DFT results

With hybrid DFT (HSE06), we obtain for Zn₂BiK₃O₆ (C2/m) a calculated direct gap E_g^dir of 3.05 eV, a calculated E_g^SOC of 2.93 eV and a calculated min. direct gap (incl. SOC) of 3.08 eV.

With hybrid DFT (HSE06), we obtain for EuPo (Fm-3m) a calculated direct gap E_g^dir of 1.49 eV.

Calculations on SrCuCo2F8 (Cmmm) with hybrid DFT (HSE06) yield a calculated direct gap E_g^dir of 3.42 eV.

With hybrid DFT (HSE06), we obtain for FeRb₂P₂O₆ (C2/m) a calculated direct gap E_g^dir of 4.16 eV.

With DFT (r2SCAN), we obtain for MnNa₂H₉ (P6̄2m) a calculated direct gap E_g^dir of 4.18 eV.

With hybrid DFT (HSE06), we obtain for CrVF6 (R-3) a calculated direct gap E_g^dir of 3.74 eV.

With hybrid DFT (HSE06), we obtain for LaSr₂SbO₆ (Fm3̄m) a calculated direct gap E_g^dir of 5.09 eV, a calculated E_g^SOC of 5.09 eV and a calculated min. direct gap (incl. SOC) of 5.09 eV.

With hybrid DFT (HSE06), we obtain for lanthanum dioxymonocyanamide (P3̄m1) a calculated direct gap E_g^dir of 5.08 eV and a calculated E_g^SOC of 5.07 eV.

Calculations on InTbBa₂S₅ (Cmc2₁) with hybrid DFT (HSE06) (remark: 4f levels left out) yield a calculated direct gap E_g^dir of 2.70 eV.

With hybrid DFT (HSE06), we obtain for Hg₃FrCl₇ (C2/m) a calculated direct gap E_g^dir of 3.54 eV, a calculated E_g^SOC of 3.42 eV and a calculated min. direct gap (incl. SOC) of 3.48 eV.

Calculations on Mn₂Na₂S₃ (C2/c) with hybrid DFT (HSE06) yield a calculated direct gap E_g^dir of 3.47 eV.

Calculations on RaB₂F₈ (C2/m) with hybrid DFT (HSE06) yield a calculated direct gap E_g^dir of 10.43 eV, a calculated E_g^SOC of 10.41 eV and a calculated min. direct gap (incl. SOC) of 10.44 eV.

With hybrid DFT (HSE06), we obtain for Mg(ClO₂)₂·6H₂O (P4₂/nmc) a calculated direct gap E_g^dir of 5.12 eV and a calculated E_g^SOC of 5.12 eV.

With hybrid DFT (HSE06), we obtain for Ca₂SeAt₂ (R3̄m) a calculated direct gap E_g^dir of 3.73 eV, a calculated E_g^SOC of 2.36 eV and a calculated min. direct gap (incl. SOC) of 2.82 eV.

With r²SCAN+rVV10, we obtain for Al₂GeTe (I4̄2d) a calculated direct gap E_g^dir of 1.30 eV and a calculated E_g^SOC of 1.15 eV.

With hybrid DFT (HSE06), we obtain for RbPoO₃H (P1̄) a calculated direct gap E_g^dir of 4.79 eV, a calculated E_g^SOC of 4.06 eV and a calculated min. direct gap (incl. SOC) of 4.43 eV.

With r²SCAN+rVV10, we obtain for C₁₂H₂₄CdCl₆N₄O₂ (P1̄) a calculated direct gap E_g^dir of 2.97 eV.

With hybrid DFT (HSE06), we obtain for C₅H₁₁NNiO₇S (P2₁) a calculated direct gap E_g^dir of 4.95 eV.

Calculations on Li₄SeS (P4/mmm) with hybrid DFT (HSE06) yield a calculated direct gap E_g^dir of 3.98 eV and a calculated E_g^SOC of 3.77 eV.

Calculations on La5AgSe8 (I-4) with hybrid DFT (HSE06) yield a calculated direct gap E_g^dir of 2.33 eV and a calculated E_g^SOC of 2.13 eV.

With hybrid DFT (HSE06), we obtain for brannerite-type cadmium metavanadate (C2/m) a calculated direct gap E_g^dir of 3.74 eV and a calculated E_g^SOC of 3.68 eV.

With hybrid DFT (HSE06), we obtain for RhNiCdF₆ (P3̄1c) a calculated direct gap E_g^dir of 2.79 eV.

Calculations on AgAsSeO₆ (P312) with DFT (r2SCAN) yield a calculated direct gap E_g^dir of 1.41 eV.

With r²SCAN+U, we obtain for V₂TiLi₂O₆ (P1̄) a calculated direct gap E_g^dir of 1.41 eV.

Calculations on VTa₂O₆ (P3̄1m) with hybrid DFT (HSE06) yield a calculated direct gap E_g^dir of 2.46 eV and a calculated E_g^SOC of 2.45 eV.

With r²SCAN+rVV10, we obtain for K3Ac2NpS6 (C2/m) a calculated direct gap E_g^dir of 1.44 eV and a calculated E_g^SOC of 1.18 eV.

With hybrid DFT (HSE06), we obtain for MoSn₂Sr₃O₉ (C2/m) a calculated direct gap E_g^dir of 1.85 eV.

With hybrid DFT (HSE06), we obtain for C₈H₁₈N₃OP (P1̄) a calculated direct gap E_g^dir of 6.59 eV and a calculated E_g^SOC of 6.56 eV.

With GW (G₀W₀@HSE06), we obtain for ZnCoFe4O8 (F-43m) a calculated direct gap E_g^dir of 3.61 eV, a calculated E_g^SOC of 2.58 eV, a magnitude of the valence-band-edge exchange splitting of 1.03 eV, a separation of the spin-resolved conduction band edges E_c↑ and E_c↓ of 1.81 eV, a renormalisation factor Z at the valence-band maximum of 0.75 and a QP renormalization factor Z_CBM of 0.74. As measured, ZnCoFe4O8 (alloy, Fd-3m) has a band gap of 1.31 eV (diffuse reflectance).

With GW (G₀W₀@r²SCAN), we obtain for Bi₃TeO₉B (P6₃) a calculated direct gap E_g^dir of 4.64 eV, a renormalisation factor Z at the valence-band maximum of 0.78, a QP renormalization factor Z_CBM of 0.83, a calculated E_g^SOC of 4.06 eV and a calculated min. direct gap (incl. SOC) of 4.17 eV.

Calculations on TbNd₂Rb₃S₆ (C2/m) with hybrid DFT (HSE06) (remark: 4f levels left out) yield a calculated direct gap E_g^dir of 3.46 eV.

With hybrid DFT (HSE06), we obtain for YAgNiF6 (P-31c) a calculated direct gap E_g^dir of 4.86 eV.